Computed values

[DFT (r2SCAN)] epsilon-Cu3Sb (100), slab: large: adsorption energy E_ads of H at the r2SCAN level = -0.34 eV
[DFT (r2SCAN)] PtB (R-3m), dilute W solute: solution energy of W on the Pt site = 0.49 eV, Pt-site substitutional solution enthalpy of W at solute saturation = 1.74 eV, change in supercell volume on replacing one platinum atom with tungsten = -1.1 Å3, W–vacancy binding energy for W on the Pt site = 0.23 eV
[r2SCANh] CaSn7Nb8O28 (C2): magnetic moment = 0.00 μ_B/atom
[DFT (r2SCAN)] Ba2GeS4 (Pnma): volume per atom = 27.5 Å³/atom [experiment: volume = 26.92 Å³/atom (diffraction)]
[DFT (r2SCAN)] CaCu2Al (R-3m): volume per atom = 16.9 Å³/atom
[r2SCAN+rVV10] ScHf3Si4 (Pmm2): crystallographic density Dx = 8.47 g/cm³, E_hull (compound itself excluded from the hull) = 11 meV/atom, cohesion energy = 6.32 eV atom⁻¹, density of states at the Fermi energy = 0.38 per eV per atom
[DFT (r2SCAN)] AuPb (P63/mmc): volume per atom = 25.6 Å³/atom
[DFT (PBEsol)] Ti2NbSi2 (P4/mbm): calculated band-gap energy = 0.00 eV
[r2SCANh] Cu16Zn8Sn7RuS32 (Cm): calculated band-gap energy = 1.25 eV
[DFT (r2SCAN)] MnCo (Pm-3m), neutral v(Co): ΔM_tot per vacancy = -1.1 Bohr magnetons
[r2SCAN+rVV10] Sc2Te (Pnma): magnetic moment = 0.00 μ_B/atom
[DFT (r2SCAN)] tetragonal BaWO4 (001): ionization energy = 7.19 eV
[r2SCAN+rVV10] Sr2Cr3As2O2 (I4/mmm): volume per atom = 16.7 Å³/atom
[DFT (r2SCAN)] Zr3N2 (Immm): shear modulus G = 113 GPa, Young's modulus E = 284 GPa
[DFT (r2SCAN)] Tb3CoO6 (Cmc21): incompressibility = 146 GPa
[DFT (r2SCAN)] MgCuAs (Pnma): volume per atom = 16.2 Å³/atom [experiment: volume = 16.40 Å³/atom (diffraction)]
[r2SCANh] CaGe2O5 (Pbam): volume per atom = 10.8 Å³/atom [experiment: CaGe2O5 (P1): volume = 11.28 Å³/atom (diffraction)]
[DFT (r2SCAN)] Ag2Ga2SeS3 (001) (C2): surface energy = 0.42 J m-2
[DFT (r2SCAN)] Zr8N7 (C2/m): Wulff shape elongation = 1, Wulff shape flatness = 1.012, proportion of the equilibrium particle surface occupied by the dominant facet type = 63 %, surface energy weighted by Wulff facet area fractions = 1.65 J m-2, E_f of a 5 nm nanoparticle = -1.643 eV atom⁻¹, degree of sphericity of the equilibrium crystal habit = 0.82
[DFT (r2SCAN)] Zr10In3Sb3 (11-22) (P-62m): surface energy = 1.53 J m-2
[DFT (r2SCAN)] tetragonal CaTiO3 (211) (I4/mcm): surface energy = 1.24 J m-2
[DFT (r2SCAN)] CeCu4Si3 (102) (P4/mmm): adsorption energy E_ads of H at the r2SCAN level = -0.485 eV, CO adsorption energy (r2SCAN) = -1.12 eV, r2SCAN adsorption energy of H relative to that of CO = 0.64 eV
[r2SCAN+rVV10] LaMg2Sb2 (P-3m1): incompressibility = 54 GPa
[r2SCAN+U] Ba5Co4MnO14 (P21): shear modulus G = 54 GPa, Young's modulus E = 140 GPa